Calculated properties

| crystal | space group | system | functional | remark | result | lab value |
|---|---|---|---|---|---|---|
| Cu4VMn3O8 | C2/m | - | PBE+U | - | cell volume per atom 11.0 Å3/atom | - |
| GeSiN2O | Cc | Cc order with 43% unlike pairs | SevenNet-0+D3(BJ) (machine-learned potential) | - | formation energy per atom -1.19 eV/atom | - |
| Pt$_2$AlAuF$_{12}$ | P-1, triclinic | - | r2SCAN meta-GGA | - | hole effective mass (harmonic mean over directions) 3.678 m0 | - |
| AlSc$_4$N$_5$ | C2/m, monoclinic | - | DFT (PBEsol) | - | lattice parameter a 10.29 Å; b-axis lattice constant 3.107 Å; unit-cell parameter c 7.608 Å; crystal density 4.328 g/cc; ⟨d$_{NN}$⟩ 2.169 Å; interaxial angle β in the conventional cell 119.2 ° | - |
| cubic BaSnO3 | Pm-3m | - | GW (G₀W₀@PBE) | - | calculated E$_g$ 2.18 eV | band gap = 2.97 eV (cubic perovskite, single crystal, 300 K, STEM-EELS) |
| WTiN$_2$ | P-6m2, hexagonal | P-6m2 order with 25% unlike pairs | MS2 | doubtful: it includes the strain energy of another functional's geometry | ΔE relative to the P-6m2 ordered structure (8% unlike pairs) -193.5 meV atom⁻¹ | - |
| PbSn$_2$Si | Pmm2, orthorhombic | +1.5% biaxial strain in the (001) plane | MACE-MPA-0 (machine-learned potential) | - | elastic strain energy 1.539 meV atom⁻¹; mean in-plane stress σ$_∥$ (positive = tensile) 0.503 GPa | - |
| FeCuC$_2$O$_6$ | R-3, rhombohedral | -0.75% biaxial strain in the (0001) plane | r2SCAN meta-GGA | - | maximum local spin moment 1.417 μB | - |
| CdSrF$_4$ | P4/mmm, tetragonal | - | DFT (PBEsol) | without LO-TO splitting | highest Γ-point phonon frequency 380 cm⁻¹ | - |
| CuIn2Sn2 | C2/c | +1% biaxial strain in the (100) plane | SevenNet-l3i5 (machine-learned potential) | - | cell volume per atom 24.5 Å3/atom | - |
| Li3Sb | P4/mmm | - | r2SCAN meta-GGA | - | cell volume per atom 18.4 Å3/atom | Li3Sb (Fm-3m): volume = 17.64 Å³/atom (diffraction) |
| antiperovskite MgCNi$_3$ | - | - | revPBE | - | cell volume per atom 11.3 Å3/atom | - |
| Y$_3$LaO$_6$ | Cm, monoclinic | - | DFT (PBEsol) | - | cell volume per atom 13.9 Å3/atom | - |
| KLaHfNbO6 | F-43m | at 1.5 GPa | PET-MAD-S 1.6 (machine-learned potential) | - | cell volume per atom 13.3 Å3/atom | - |
| hexagonal CrSi$_2$ | - | - | DFT (PBEsol) | - | frequency of the lowest Γ-point optical mode (negative values denote imaginary frequencies) 204.6 cm⁻¹ | - |
| CdNiPd$_2$ | Pmm2, orthorhombic | spins ferromagnetic | TPSS | - | maximum local spin moment 0.301 μB | - |